First-principles data

La2CuRuO6 (P21/c) | HSE06 | HSE06 band gap 1.31 eV
Mn$_3$Fe$_3$O$_8$ (R-3m, #166) | HSE06 | HSE06 band gap 0.00 eV
Mn$_2$VF$_6$ (P-31m, #162) | HSE06 | HSE06 band gap 2.87 eV
Rb$_2$CuFeCl$_6$ (Fm-3m, #225) | HSE06 | HSE06 band gap 1.67 eV
CoFe2O4 (Imma) | HSE06 | HSE06 band gap 2.04 eV
NaEuPO$_4$ (P1, #1) | HSE06 | HSE06 band gap 3.15 eV
Ag$_3$SbS$_4$ (R3c, #161) | HSE06 | HSE06 band gap 1.18 eV
Sr$_2$CoCrO$_5$ (Ima2, #46) | HSE06 | HSE06 band gap 2.47 eV
trirutile MnSb$_2$O$_6$ | HSE06 | HSE06 band gap 0.97 eV; vs observed: MnSb2O6 (P321): band gap 1.78 eV (nanostructure, photoacoustic spectroscopy)
TiVO$_3$ (R3c, #161) | HSE06 | HSE06 band gap 1.25 eV
Co2O3 (C2/m) | HSE06 | HSE06 band gap 2.72 eV; vs observed: Co2O3 (phase not stated): band gap 1.8 eV (approximate value)
EuSO$_4$ (P2$_1$/m, #11) | HSE06 | HSE06 band gap 4.23 eV
Ni2Mn3V3O12 (P1) | HSE06 | HSE06 band gap 0.73 eV
SrLaCuFeO5 (Pmm2) | HSE06 | HSE06 band gap 2.76 eV
Cs2NiFeO4 (Cm) | HSE06 | HSE06 band gap 2.95 eV
FeNbI$_6$ (P-31m, #162) | HSE06 | HSE06 band gap 0.88 eV
NiCoFeO$_4$ (P4$_1$22, #91) | HSE06 | HSE06 band gap 1.60 eV
AgMn$_2$Se$_3$ (Cc, #9) | HSE06 | HSE06 band gap 0.00 eV
Sr$_2$FeO$_4$ (Cmce, #64) | HSE06 | HSE06 band gap 1.20 eV
Cd$_2$Mn$_5$Fe$_2$S$_{10}$ (C2, #5) | HSE06 | HSE06 band gap 2.11 eV
Cs$_2$CaCoO$_4$ (P2$_1$/m, #11) | HSE06 | HSE06 band gap 3.10 eV
GaCrVO4 (Imma) | HSE06 | HSE06 band gap 1.71 eV
tetragonal double perovskite Sr$_2$NiOsO$_6$ | HSE06 | HSE06 band gap 0.59 eV
Li2MnSiO4 (P21) | HSE06 | HSE06 band gap 4.72 eV